Formula  Space group  Method  Remark  Result  observed
OsLa3O7  Cmcm  r2SCAN meta-GGA  -  largest atomic magnetic moment 1.36 μB; saturation magnetization 0.00 T; E(lowest non-FM order) − E(FM) -62.6 meV per magnetic atom  ordered moment = 1.7 μB (for Os, at 5 K, by neutron diffraction, on a powder)
LaHf4Mo2  P4/nmm  r2SCAN meta-GGA  -  crystal density 11.43 g/cm³; E_compound − E_competing phases 155 meV atom⁻¹; crystal binding energy relative to isolated atoms 5.72 eV/atom; D(EF) 1.58 per eV per atom  -
Re4AlO12  P21/c  r2SCAN meta-GGA  -  ΔHf -1.87 eV/atom  -
Ag3GaI4  Cmcm  r2SCAN meta-GGA  -  magnetization M 0.00 μB per atom  -
MnNiS2  I-42d  r²SCAN+rVV10  -  volume per atom 18.2 Å^3/atom  -
Fe12O15(OH)6·H2O  C2  r²SCAN+U+rVV10  -  ΔHf -1.50 eV/atom  -
ScHf3N5  Cmcm  r2SCAN meta-GGA  -  volume per atom 12.0 Å^3/atom  -
Cr3SrSi  Pmmn  r2SCAN meta-GGA  the magnetic order is undecided  largest atomic magnetic moment 2.91 μB; saturation magnetization 0.07 T; spin polarization ratio at the Fermi energy (absolute value) 6 %  -